Calculated properties

We ran DFT (PBEsol) on ScGaO3 in Cm (on the lattice of ScAlO3) and found that its lowest optical phonon at the zone centre (negative if imaginary) is 68.20 cm⁻¹, its mean electronic relative permittivity is 4.553 and its long-wavelength refractive index (mean over directions) is 2.134.
When Ag2SnPbI6 in P4/m is calculated with PET-OMAD-S (machine-learned potential), the volume is 40.1 Å³/atom.
When Sr4LaMn5O15 in C2/m is calculated with PBE+U, the magnetic moment is 0.64 μB/atom.
We ran optB88-vdW on TiMo2S3Se3 in P3m1 and found that its calculated band gap is 0.00 eV.
When ordered MnGa0.5Al0.5Ge in P4mm (-2.4% biaxial strain in the (110) plane, other dimensions held) is calculated with DFT (PBE) (remark: doubtful: it includes the strain energy of another functional's geometry), the energy relative to the unstrained cell is 48.30 meV/atom.
We ran DFT (PBEsol) on TaW2Mo2C5 in P-6m2 (P-6m2 order with 13% unlike pairs) and found that its density of states within about 0.4 eV of the Fermi level is 0.294 states/eV per atom and its energy relative to the P3m1 order with 20% unlike pairs is -0.207 meV/atom.
When 9R-BaMnO3 is calculated with DFT (PBEsol) (remark: not the ground state), the largest spin moment on one atom is 2.666 μB and the energy relative to the P63cm structure is -10.31 meV/atom. In experiments on BaMnO3 (P63/mmc), the ordered moment is 1.31 μB (for Mn, 1.7 K, neutron powder diffraction).
We ran SCAN on LiAg in P3m1 (+3% uniaxial strain along [11-20], other dimensions held) and found that its calculated band gap is 0.00 eV.
We ran DFT (PBE) on Ta2VNbO10 in Amm2 (at 15 GPa) and found that its longest distance from Ta to its first shell of neighbours is 1.992 Å and its change in volume is -14.72 %.
When SrPbZrTiO6 in Pmm2 (-3% uniaxial strain along [001]) is calculated with hybrid DFT (HSE06), the calculated smallest direct gap is 4.250 eV.
We ran DFT (PBEsol) on Cd2PI in R3m (+2% uniaxial strain along [1-100]) and found that its volume is 30.9 Å³/atom.
When B2 TiNi in Pm-3m (at 9 GPa) is calculated with WC, the density of states within about 0.2 eV of the Fermi level is 1.293 states/eV per atom and the mean Fermi velocity is 3.642 10⁵ m/s.
We ran DFT (PBE) on ordered GaAs0.625Sb0.375 in Cm and found that its calculated band gap is 0.00 eV.
When BeGeS3 in R3m (-0.8% biaxial strain in the (0001) plane) is calculated with DFT-LDA, the volume is 17.3 Å³/atom.
When PtP2 in Pa-3 (on the lattice of PtAs2) is calculated with DFT (PBEsol), the shear modulus (Hill average) is 89.90 GPa, the Young's modulus (Hill average) is 199.0 GPa, the elastic constant C11 is 238.1 GPa, the elastic constant C12 is 7.51 GPa and the elastic constant C44 is 76.07 GPa.
We ran DFT (PBEsol) on trigonal Li2ZrF6 (+1% biaxial strain in the (0001) plane) and found that its energy relative to the unstrained cell is 0.618 meV/atom and its mean in-plane stress, positive in tension is 0.906 GPa.
When Li2FeMn3O8 in R3m is calculated with DFT (PBEsol), the density is 4.549 g/cm³, the mean distance to the nearest neighbour is 1.884 Å, the lattice constant a is 5.680 Å, the lattice constant c is 14.21 Å and the mean distance from the Fe site to its 4 nearest neighbours is 1.892 Å.
When ordered Ga1.5Al0.5O3 in Cm (+1.2% uniaxial strain along [100]) is calculated with DFT (PBE), the electron effective mass is 0.28 m_e.
We ran DFT (PBEsol) on Si3Ge2Sn in P3m1 (+3.6% biaxial strain in the (0001) plane) and found that its lattice constant a is 4.177 Å, its lattice constant c is 9.744 Å, its density is 3.928 g/cm³, its mean distance to the nearest neighbour is 2.453 Å, its shortest distance from Si to its first shell of neighbours is 2.406 Å and its longest distance from Si to its first shell of neighbours is 2.604 Å.
When Cd7S6Se in R3m (-0.5% biaxial strain in the (0001) plane) is calculated with PET-OMAD-S (machine-learned potential), the energy relative to the unstrained cell is 0.383 meV/atom and the mean in-plane stress, positive in tension is -0.481 GPa.
We ran DFT (PBE) on η-AuSn4 in Ccce and found that its longest distance from Sn to its first shell of neighbours is 3.092 Å.
We ran TPSS on MnCrP8 in C2 and found that its density of states within about 0.2 eV of the Fermi level is 0.251 states/eV per atom, its spin polarisation near the Fermi level is 55.65 % and its largest spin moment on one atom is 1.072 μB.
We ran AM05 on GaAl6PAs6 in Cm (remark: doubtful) and found that its electron effective mass is 0.33 m_e.
When FeSe2 in Pnnm (on the lattice of FeTe2) is calculated with DFT (PBEsol), the density of states within about 0.2 eV of the Fermi level is 1.194 states/eV per atom, the spin polarisation near the Fermi level is -52.20 % and the largest spin moment on one atom is 1.847 μB.
We ran PBE+U on Rb2NiP2O7 in Cm and found that its volume is 14.7 Å³/atom.
We ran HSEsol on HfTiZr2O8 in I-42m and found that its calculated smallest direct gap is 5.181 eV.
When α-cristobalite SiO2 (-1% uniaxial strain along [110]) is calculated with DFT (PBE), the calculated smallest direct gap is 6.738 eV. Experimentally, unstrained SiO2 (P42/mnm) has an optical gap of 8.75 eV (single crystal, 290 K, optical absorption threshold).
We ran DFT-LDA on Li2PdO2 in C2/m and found that its density of states within about 0.4 eV of the Fermi level is 0.525 states/eV per atom.
When LiBiHf2O6 in C2/m (+0.8% biaxial strain in the (001) plane) is calculated with DFT (PBE), the electron effective mass is 1.57 m_e.
We ran DFT (PBEsol) on CsICl2 in R-3m and found that its calculated band gap is 2.12 eV.
When Zr3Cu in Pm-3m is calculated with PET-OMat-S (machine-learned potential), the formation energy is 0.03 eV/atom.
We ran PBE+D3(BJ) on CrVS4 in P2/m and found that its volume is 16.1 Å³/atom.